compound, symmetry, experiment, method, result
In4GaBSb6, C222, -, PET-OMat-S (machine-learned potential), elastic Debye temperature 207.3 K
CsSrGaCl6, P312, -, MACE-MPA-0+D3(BJ) (machine-learned potential), shear modulus (Hill average) 5.06 GPa; Young's modulus (Hill average) 13.63 GPa; elastic constant C11 25.09 GPa; elastic constant C12 15.90 GPa; elastic constant C13 10.80 GPa; elastic constant C33 15.89 GPa
Y2PtCu, Fm-3m, -, DFT-PBEsol, bulk modulus 101 GPa
magnesium metagermanate (MgGeO3), P21/m, "MgGeO3 (C2/c): volume = 10.88 Å³/atom (293 K, diffraction)", r2SCAN+D3(BJ), volume 12 Å³ per atom
BaLaCuSe4, I4mm, -, MS1, formation energy -1.4 eV per atom
Cd4HgS4Te, I-4m2, -, DFT-PBEsol, lowest optical phonon at the zone centre (negative if imaginary) 29.06 cm⁻¹; mean lattice thermal conductivity at 300 K 2.540 W/(m K); lattice thermal conductivity across the c axis at 300 K 2.965 W/(m K); mean lattice thermal conductivity at 300 K with a single isotope of each element 2.572 W/(m K)
BiInSe3, P21/m, -, DFT-r2SCAN, mean electron effective mass 0.14 electron masses
Pd3Te2, R32, -, DFT-PBEsol, resistivity from phonons at 300 K (in the basal plane) 15.75 μΩ cm; resistivity from phonons at 300 K (along c) 16.26 μΩ cm; electron-phonon coupling constant λ 0.182; electrons' mean free path at 300 K 14.53 nm